Task: estimate the TASK result for a Gd dopant on a Hf site (Gd_Hf) in B1 hafnium nitride (on 1 of 16 sublattice sites).
Answer: density of states N(E) averaged over approximately E_F ± 0.4 eV 0.271 states/eV per atom, spin polarization ratio near the Fermi energy -1.25 %, total spin magnetic moment of the cell 6.864 μB and maximum local spin moment 6.759 μB

Q: What does r2SCAN give for the (100) surface of Ti2Nb5Mo (I4/mmm) (9.1 Å film)?
A: The surface formation energy is 2.15 J m-2.

Task: estimate the r2SCAN result for TiFe2Al (P4/mmm) (remark: doubtful: the average over energy may be far from the value at the Fermi level itself, and can even change the other way).
Answer: spin polarization ratio near the Fermi energy -69.52 %

Task: estimate the r2SCAN+SOC result for a Si dopant on a P site (Si_P) (next to 4 In) in AlIn2N2P (Pm) (on 1 of 4 sublattice sites) (remark: doubtful: it includes the strain energy of another functional's geometry).
Answer: energy of substitution 1.78 eV

Task: estimate the HSE06 result for a Cu dopant on a Ge site (Cu_Ge) in GaGeMn (P4/nmm) (on 1 of 8 sublattice sites) (remark: doubtful).
Answer: total spin magnetic moment of the cell 26.09 μB

Q: What does PBEsol give for an O dopant on a N site (O_N) (3-fold site) in zirconium(IV) nitride (Zr3N4) (R-3m) (on 1 of 28 sublattice sites)?
A: The energy of substitution is -1.92 eV.

Q: What does PBEsol give for a (001)-oriented film of GeTi (around 9 Å in thickness)?
A: The density of states N(E) averaged over approximately E_F ± 0.2 eV is 0.504 states/eV per atom.

Task: estimate the rev-vdW-DF2 result for a P dopant on a Se site (P_Se) (site 3 of 3) in Mo3S5Se3Ti (P3m1) (on 1 of 9 sublattice sites).
Answer: energy of substitution 1.21 eV

Q: What does SOGGA give for In4SbTe3(100) surface (I4/mmm) (thickness t = 9.2 Å) (remark: doubtful: it includes the strain energy of another functional's geometry)?
A: The surface formation energy is 0.35 J m-2.

Task: estimate the HSE06 result for As4Pd3PtZr3 (Cm).
Answer: crystal density 8.134 g/cm^3, mean NN distance 2.605 Å, cell parameter a 8.622 Å, unit-cell edge length b 8.612 Å, length of lattice vector c 7.347 Å and β angle of the conventional unit cell 125.5 deg

Q: What does r2SCAN give for Mo3Ta2V (R-3m)?
A: The density of states N(E) averaged over approximately E_F ± 0.4 eV is 0.724 states/eV per atom and the mixing energy relative to TaV2 and TaMo2 in the Fd-3m structure is -67.76 meV per atom.

Task: estimate the HSE06 result for CdMgS2 (Cm).
Answer: minimum atomic pair distance r_min 2.444 Å

Task: estimate the r2SCAN result for the (010) surface of Sc5ZrP6 (C2/m) (11.1 Å film).
Answer: density of states N(E) averaged over approximately E_F ± 0.2 eV 0.229 states/eV per atom

Q: What does HSE06 give for Ag2In6Sn (Cm)?
A: The density of states N(E) averaged over approximately E_F ± 0.4 eV is 0.361 states/eV per atom.

Q: What does r2SCAN give for the (001) surface of ZrCo4P2 (P42/mnm) (8.7 Å film) (remark: doubtful)?
A: The E_vac − E_F is 4.32 eV.

Q: What does WC give for an As dopant on an In site (As_In) in cadmium indate (CdIn2O4) (I41/amd) (on 1 of 8 sublattice sites)?
A: The calculated widest gap in the density of states around E_F is 0.512 eV and the calculated HOMO-LUMO energy gap ΔE_HL is 0.512 eV.

Task: estimate the PET-OMAD-S (machine-learned potential) result for BaCuSn2(001) surface (Cmcm) (thickness t = 4.6 Å).
Answer: surface formation energy 0.67 J m-2

Task: estimate the r2SCAN result for TaTiW4(100) surface (Cmmm) (thickness t = 8.9 Å) (remark: doubtful).
Answer: density of states N(E) averaged over approximately E_F ± 0.2 eV 0.738 states/eV per atom

Task: estimate the r2SCAN result for a Li dopant on a Co site (Li_Co) (site 3 of 3) in tricobalt tellurate (Co3TeO6) (R3) (on 1 of 12 sublattice sites) (remark: not the ground state).
Answer: density of states N(E) averaged over approximately E_F ± 0.4 eV 0.406 states/eV per atom, spin polarization ratio near the Fermi energy -75.46 %, total spin magnetic moment of the cell 34 μB and maximum local spin moment 2.747 μB

Q: What does r2SCAN+D3(BJ) give for a sheet of TaTe5 (Cmcm) (2 layers)?
A: The density of states N(E) averaged over approximately E_F ± 0.2 eV is 0.425 states/eV per atom.

Q: What does r2SCAN give for the (010) surface of cobalt pyrovanadate (Co2V2O7) (C2/m) (thickness t = 8.5 Å) (remark: doubtful: the cell isn't fully relaxed)?
A: The maximum local spin moment is 2.580 μB.

Q: What does HSE06 give for the (10-10) surface of Hf6AlAs2 (P-62m) (6.3 Å film)?
A: The density of states N(E) averaged over approximately E_F ± 0.2 eV is 0.590 states/eV per atom.

Q: What does vdW-DF-cx give for neutral Te on the Se site (Te_Se) (site 2 of 2) in Cd4Se3Te (P-4m2) (32-atom supercell, referenced to the pure elements) (remark: doubtful: it includes the strain energy of another functional's geometry)?
A: The formation energy E_f is 0.57 eV.

Task: estimate the r2SCAN result for CoFe4Mn (P3m1).
Answer: ΔH_f 0.58 eV per atom

Task: estimate the vdW-DF-C09 result for BaSr8MgLa2 (Imm2).
Answer: density of states N(E) averaged over approximately E_F ± 0.4 eV 1.492 states/eV per atom

Task: estimate the PBEsol+DMFT result for technetium tribromide (TcBr3) (Pmmn).
Answer: maximum dynamically screened moment of a d shell in the paramagnetic state 1.072 μB and instantaneous d-shell moment (maximum over sites) 1.795 μB

Q: What does DSH give for strontium zinc oxide (SrZnO2) (R-3m)?
A: The calculated widest gap in the density of states around E_F is 5.280 eV and the calculated HOMO-LUMO energy gap ΔE_HL is 5.280 eV.
Experimentally, SrZnO2 (Pnma) has a band gap of 3.95 eV (nanostructure, optical absorption edge).

Task: estimate the HSE06 result for the (110) surface of Pb4CdS5 (I4) (6.5 Å film).
Answer: mean NN distance 2.613 Å, extent of the slab's atomic coordinates along the surface normal 4.743 Å and minimum atomic pair distance r_min 2.469 Å

Task: estimate the r2SCAN result for neutral Hg on the S site (Hg_S) in Cd2HgSTe2 (I-4m2) (30-atom supercell, referenced to the pure elements) (remark: doubtful: it includes the strain energy of another functional's geometry).
Answer: formation energy E_f 3.23 eV

Q: What does r2SCAN give for Au4In2Sb (P21/m)?
A: The density of states N(E) averaged over approximately E_F ± 0.4 eV is 0.387 states/eV per atom.

Q: What does TASK give for gamma′-gallium selenide?
A: The calculated bandgap energy is 2.08 eV.
Measurements on GaSe (layered) find a band gap of 2.05 eV.

Q: What does HSE06 give for a (110)-oriented film of AlCo2NiPt2 (ca. 8 Å thick, outermost aluminum exchanged for copper) (remark: doubtful)?
A: The E_vac − E_F is 4.77 eV.